Calculated properties

When NbP2 (P6/mmm) is calculated with HSE06, the volume per atom is 14.4 Å³ per atom.
When Cd4SnSiO8 (P2/m) (under an applied pressure of 3 GPa) is calculated with LAK, the volume per atom is 12.0 Å³ per atom.
We ran SevenNet-l3i5 (machine-learned potential) on TiCo6Ge5 (Cmmm) (remark: doubtful: it relaxed to a cell whose proportions differ from the given one's by over 8%) and found that its volume per atom is 12.4 Å³ per atom.
We ran vdW-DF3-opt2 on AlW5 (C2/m) and found that its volume per atom is 15.7 Å³ per atom.
When Si4GeSn3 (P3m1) ((0001) plane strained biaxially by +0.8%) is calculated with r2SCAN+D3(BJ), the volume per atom is 25.9 Å³ per atom.
When Sr3Cu2Zn2As4 (P-3m1) is calculated with PBEsol, the volume per atom is 21.8 Å³ per atom.
When Sc4Sb3Se (Cmmm) ((001) plane strained biaxially by +0.5%) is calculated with PET-OMAD-S (machine-learned potential), the volume per atom is 23.4 Å³ per atom.
When Li4NiN2 (Immm) is calculated with PBEsol (remark: not the ground state), the volume per atom is 12.1 Å³ per atom.
We ran PET-OMat-S (machine-learned potential) on O3-NaCoO2 (R-3m) (ε_[1-100] = -0.5%, uniaxial) and found that its volume per atom is 9.6 Å³ per atom.
When InGaAs2 (R-3m) is calculated with PET-OMat-S (machine-learned potential), the volume per atom is 21.6 Å³ per atom.
In experiments on Zr2Ni7 (C2/m), the volume is 12.76 Å³/atom (diffraction). When Zr2Ni7 (C2/m) is calculated with PBEsol, the volume per atom is 12.5 Å³ per atom.
When Sc3RuIr2Pb3 (P-62m) is calculated with r2SCAN, the volume per atom is 19.4 Å³ per atom.